{"compound": "Ga₂IBr", "space_group": "C2/m", "method": "optPBE-vdW", "formation energy per atom [eV atom⁻¹]": -0.7}
{"compound": "BeCN₂", "space_group": "I4̄2d", "system": "external pressure of 6 GPa", "method": "PBEsol", "theoretical minimum direct band gap [eV]": 4.227}
{"compound": "Zr₆Sn₂O", "space_group": "Fm3̄m", "method": "PET-OMat-S (machine-learned potential)", "remark": "without LO-TO splitting", "highest phonon wavenumber at q = 0 (without LO–TO splitting) [cm⁻¹]": 390}
{"compound": "orthorhombic Ga₂Se₃", "method": "mTASK", "theoretical minimum direct band gap [eV]": 2.167, "experiment": "Ga2Se3 (α, sphalerite, F-43m): smallest direct gap = 2.1 eV"}
{"compound": "Fe₂TaGe", "space_group": "Fm3̄m", "method": "WC", "theoretical bandgap energy [eV]": 0.0}
{"compound": "WN", "space_group": "P6₃mc", "method": "HSE06", "remark": "doubtful: it includes the strain energy of another functional's geometry", "ΔE relative to Cm [meV/atom]": 399.3}
{"compound": "Ga₄NP₂Bi", "space_group": "R3m", "method": "r2SCAN", "remark": "without LO-TO splitting", "highest phonon wavenumber at q = 0 (without LO–TO splitting) [cm⁻¹]": 623}
{"compound": "anatase TiO2", "space_group": "I41/amd", "system": "+2% biaxial strain in the (100) plane", "method": "rigid-ion Morse (force field)", "energy relative to the unstrained structure [meV/atom]": 7.624, "average of the two in-plane principal stresses (tension taken as positive) [GPa]": 5.034}
{"compound": "chalcopyrite BeSiN₂", "space_group": "I4̄2d", "method": "r²SCAN50", "theoretical minimum direct band gap [eV]": 7.876}
{"compound": "V₆Pd₂CuAu", "space_group": "Amm2", "system": "-1% strain applied along the [001] axis", "method": "r2SCAN", "cell volume per atom [A^3/atom]": 14}
{"compound": "Ba2LaNbO6", "space_group": "I4/m", "system": "+0.8% uniaxial strain along [100]", "method": "HSE06", "theoretical bandgap energy [eV]": 4.6}
{"compound": "Mg₂Cd₂SeS₃", "space_group": "Pmm2", "method": "PBEsol", "formation energy per atom [eV atom⁻¹]": -1.0}
{"compound": "Cu₄Si", "space_group": "I4̄2m", "method": "SOGGA", "D(E) averaged from about 0.2 eV below to about 0.2 eV above E_F [states/eV per atom]": 0.165, "direction-averaged Drude plasma frequency [eV]": 4.008, "free-carrier plasma energy in the ab plane [eV]": 3.919, "ħω_p,c [eV]": 4.180, "direction-averaged ρλ [10⁻¹⁶ Ω m²]": 22.61, "ρλ perpendicular to the c-axis [10⁻¹⁶ Ω m²]": 23.46}
{"compound": "Al₄AsSb₃", "space_group": "P3m1", "method": "PET-OMat-S (machine-learned potential)", "formation energy per atom [eV atom⁻¹]": -0.2}
{"compound": "BaZn₂GeGa", "space_group": "I4mm", "method": "SevenNet-0 (machine-learned potential)", "minimum optical phonon frequency ω_min at the Γ point (imaginary modes negative) [cm⁻¹]": 39.15}
{"compound": "Zr₄InAl", "space_group": "P6̄m2", "method": "PET-OMat-S (machine-learned potential)", "Voigt–Reuss–Hill shear modulus [GPa]": 49.85, "VRH Young's modulus [GPa]": 128.1, "C11 [GPa]": 169.8, "C12 [GPa]": 89.46, "C13 [GPa]": 46.98, "C33 [GPa]": 189.8}
{"compound": "Pb₄CdSTe₄", "space_group": "R3m", "method": "r2SCAN", "theoretical minimum direct band gap [eV]": 0.988}
{"compound": "NbTiZnIn", "space_group": "P4mm", "method": "PET-OMat-S (machine-learned potential)", "Voigt–Reuss–Hill shear modulus [GPa]": 55.18, "VRH Young's modulus [GPa]": 142.8, "C11 [GPa]": 205.6, "C12 [GPa]": 57.03, "C13 [GPa]": 88.00, "C33 [GPa]": 163.0}
{"compound": "Cs₂BaH₄", "space_group": "I4/mmm", "method": "WC", "minimum optical phonon frequency ω_min at the Γ point (imaginary modes negative) [cm⁻¹]": -204.9}
{"compound": "Ga₂TaAsO₈", "space_group": "Cmmm", "system": "ε_biax = -1.2% in the (010) plane", "method": "LDA", "cell volume per atom [A^3/atom]": 10}
{"compound": "BaAg₂SiSe₄", "space_group": "I4̄2m", "system": "+1.5% (001) biaxial strain, out-of-plane dimension fixed", "method": "MS-B86bl", "theoretical minimum direct band gap [eV]": 1.494}
{"compound": "Ga₂Al₂Te₅Se", "space_group": "Cm", "method": "LDA", "cell volume per atom [A^3/atom]": 27}
{"compound": "KZrF5", "space_group": "Immm", "method": "PBEsol", "cell volume per atom [A^3/atom]": 20, "experiment": "KZrF5 (P-1): volume = 13.64 Å³/atom (293 K, diffraction)"}
{"compound": "CsRb₃Te₄", "space_group": "Pm", "method": "PBEsol", "CBM effective mass [m_e]": 0.77}